Calculated properties

When a (001)-oriented film of Mg₅TiIr₆ (~13 Å slab cut parallel to the {110} planes of the cubic parent structure) is calculated with HSE12s, the density of electronic states g(E) within roughly 0.2 eV on either side of the Fermi level is 0.305 states/eV per atom. We ran HSE06 hybrid DFT on Y₃InS (100) in Cmcm (3.9 Å slab) and found that its density of electronic states g(E) within roughly 0.2 eV on either side of the Fermi level is 0.714 states/eV per atom. When S substituting for Br (site 2 of 3) in a sheet of AuAlClBr₃ (1 out of 18) is calculated with r2SCAN meta-GGA, the net magnetic moment of the simulation cell (spin only) is 1 μ_B and the largest single-site spin moment (m_max) is 0.410 μ_B. We ran BLYP on BaGa2Ge2 in P-3m1 and found that its density of electronic states g(E) within roughly 0.4 eV on either side of the Fermi level is 0.367 states/eV per atom. We ran DFT (PBEsol) on MgV₂Rh₃ in P4/mmm and found that its cell volume per atom is 14 Å3/atom. When BaAgAlGe₂ in I4̄m2 is calculated with mBEEF, the computed band gap is 0.0 eV. When a neutral Sn vacancy (site 2 of 2) in HfZrSn₂S₈ in P2/m (vs. pure elements, 24 atoms/cell) is calculated with rVV10, the E_f is 4.2 eV. We ran optB88-vdW on Y₄PdAg₂Ga in R3̄m (remark: doubtful: it includes the strain energy of another functional's geometry) and found that its heat of formation is -0.6 eV atom⁻¹. When a (010)-oriented film of CoPt₃Ni₃ (around 7 Å in thickness, indices relative to the ordered structure's axes) is calculated with HSE06 hybrid DFT, the net spin moment is 0.9 μB/atom. We ran r2SCAN meta-GGA on Cs₂RuCl₆ (110) in Fm3̄m (10.7 Å slab) (remark: doubtful: the reference from which the result counts may be unsound) and found that its surface formation energy is 0.1 J m-2. We ran DFT (PBEsol) on BaLaPd₂P₂ in P3̄m1 and found that its density of electronic states g(E) within roughly 0.2 eV on either side of the Fermi level is 0.261 states/eV per atom. We ran HSE06 hybrid DFT on Sc₅SbSe₅ in C2/m (remark: doubtful: it includes the strain energy of another functional's geometry) and found that its heat of formation is -1.7 eV atom⁻¹. When Ti₅NbAl₆ in Immm is calculated with DFT (PBEsol), the lowest ω_opt(Γ) (< 0 if imaginary) is 40.93 cm^-1. When Re substituting for Ga in hexagonal InGaO₃ (x_Re = 25%) is calculated with DFT (PBEsol), the computed energy of the lowest unoccupied state relative to the highest occupied state is 0.000 eV. When Ta₂O₅ in Pmmn is calculated with HSE06 hybrid DFT, the computed maximum gap around the Fermi energy is 3.876 eV and the computed energy of the lowest unoccupied state relative to the highest occupied state is 3.876 eV. Experiment gives Ta2O5 (phase not stated) a band gap of 4.0 eV. We ran PET-MAD-S 1.6+D3(BJ) (machine-learned potential) on Ba₂Se₃ in I4₁md and found that its cell volume per atom is 32 Å3/atom. When Mo₂WPt₆CuNi₂ in Cmmm is calculated with r2SCAN meta-GGA, the mean interatomic distance between nickel and its 12 nearest neighbouring atoms is 2.682 Å. We ran DFT-LDA on As substituting for Se (site 4 of 6) in MgCd3Zn2Se6 in Cm (1 in 18) (remark: doubtful) and found that its net magnetic moment of the simulation cell (spin only) is 0.232 μ_B and its largest single-site spin moment (m_max) is 0.040 μ_B. When As substituting for Ir in VIr₃ in Pm3̄m (1 out of 24) is calculated with SG4, the density of electronic states g(E) within roughly 0.4 eV on either side of the Fermi level is 0.761 states/eV per atom. We ran r2SCAN meta-GGA on VMoO5 in P4/n (remark: doubtful) and found that its largest single-site spin moment (m_max) is 0.916 μ_B and its median photon energy of the optical transitions is 5.346 eV. As measured, it has an ordered moment of 0.41 μB (for V, 2 K, neutron powder diffraction). When a neutral Sb vacancy in In₄P₃Sb in R3m (32-atom supercell) is calculated with optB88-vdW (remark: doubtful), the net magnetic moment of the simulation cell (spin only) is 0.467 μ_B and the largest single-site spin moment (m_max) is 0.080 μ_B. We ran DFT (PBEsol) on the (010) surface of ScInAlN3 in C2/c (4.7 Å film) and found that its electron work function is 5.0 eV. When neutral O in an interstitial position in MgSc₂Zn in P4/mmm (32-atom supercell) is calculated with DFT-LDA, the density of electronic states g(E) within roughly 0.4 eV on either side of the Fermi level is 0.899 states/eV per atom. We ran MS-B86bl on TaAlSi (0001) in P3₂12 (9.0 Å slab) and found that its density of electronic states g(E) within roughly 0.2 eV on either side of the Fermi level is 0.575 states/eV per atom. When a neutral Ti vacancy (site 1 of 3) in Ti₃CrAl₂C₂ in P3m1 (32-atom supercell) is calculated with HSEsol, the density of electronic states g(E) within roughly 0.4 eV on either side of the Fermi level is 0.311 states/eV per atom, the spin polarisation near the Fermi level is -4.02 % and the largest single-site spin moment (m_max) is 1.985 μ_B. When P substituting for N (site 6 of 6) in Sc₂In₃GaN₆ in Cm (1 out of 24) is calculated with DFT (PBEsol) (remark: doubtful: the cell isn't fully relaxed), the substitution energy is 2.8 eV. When an atomically thin sheet of WSTe in R3m (thickness of 2 layers) is calculated with rVV10, the harmonic mean of the directional hole effective masses is 0.449 m₀. We ran HSE06 hybrid DFT on Mg14InSn in P4/mmm and found that its density of electronic states g(E) within roughly 0.4 eV on either side of the Fermi level is 0.358 states/eV per atom. When Ba2Pt2Ga2SnPbGe2 in C2 is calculated with TM (remark: doubtful: it includes the strain energy of another functional's geometry), the heat of formation is -0.6 eV atom⁻¹. We ran r2SCAN meta-GGA on LaPdSn (001) in Pnma (4.0 Å slab) and found that its electron work function is 2.7 eV. When Ca substituting for Sr in SrIn₂SnO₆ in R3 (1 out of 4) is calculated with HSE06 hybrid DFT, the computed maximum gap around the Fermi energy is 3.081 eV and the computed energy of the lowest unoccupied state relative to the highest occupied state is 3.081 eV. When Ca₆ZnAl (100) in I4/mmm (10.5 Å slab) is calculated with HSEsol, the electron work function is 3.0 eV.